{"compound": "SrLuCuS3", "space_group": "Cmcm", "method": "r2SCAN+rVV10", "volume per atom [Å3/atom]": 20.7, "observed": "volume = 21.15 Å³/atom (298 K, diffraction)"}
{"compound": "Si4BiAs5", "space_group": "P-3m1, No. 164", "method": "r2SCAN+rVV10", "G-modulus [GPa]": 24, "modulus of elasticity in tension [GPa]": 58}